Calculated properties

With linear response in r2SCAN, we obtain for Cu5AgBe4 (space group P4mm) (spin-orbit: if heavy) an electron-phonon coupling parameter λ<sub>el</sub>-ph of 0.28. Calculations on PdSi<sub>12</sub>As<sub>6</sub>(0001) surface (space group R-3, no. 148) with r2SCAN meta-GGA yield an ionization potential of 4.9 eV. Calculations on BeCuLiSiS<sub>4</sub> (space group I-4, no. 82) with HSE06 hybrid DFT yield a ΔH<sub>f</sub> of -1.0 eV/atom. With HSE06, on the structure from r2SCAN+U+rVV10, we obtain for CuAlF5 (space group C2/c) a high-frequency dielectric constant of 2.13. With r2SCAN meta-GGA, we obtain for the (100) surface of SrIn<sub>2</sub>O<sub>4</sub> (strontium indate) (space group Fd-3m, no. 227) a surface energy per unit area of 0.9 J/m². With r2SCAN meta-GGA, we obtain for BeAl2SiN4 (space group I-4) (remark: without LO-TO splitting) a maximum zone-center phonon frequency (no LO-TO splitting) of 835 cm⁻¹. With r2SCAN meta-GGA, we obtain for Bi2O3 (space group Iba2) an electronic part of the relative permittivity at the r²SCAN level of 5.60. Calculations on Ga<sub>2</sub>GeTe (space group Pmn2<sub>1</sub>, no. 31) with r2SCAN+rVV10 yield a V/N of 26 Å3/atom. Calculations on Cs2Cu3SnF12 (space group P21/c) with r2SCAN meta-GGA yield a maximum on-site magnetic moment of 0.76 μ_B, a J<sub>s</sub> of 0.00 T and a lowest energy among non-FM spin configurations, referenced to FM of -33 meV per magnetic atom. Experimentally, it has an ordered moment of 0.52 μB (monoclinic low-temperature phase, for Cu, 10 K, neutron powder diffraction). Calculations on B2 AgMg with phonons alone in r2SCAN, at 300 K yield an electron mean free path λ at 300 K (r2SCAN) of 26.0 nm. Calculations on AuI (space group P4/nmm) with HSE06 with spin-orbit coupling yield a calculated electronic band gap of 0.7 eV. Calculations on Cs<sub>4</sub>SeCl<sub>2</sub> (space group Cmmm, no. 65) with DD-r2SCANH with spin-orbit coupling yield a calculated electronic band gap of 3.5 eV.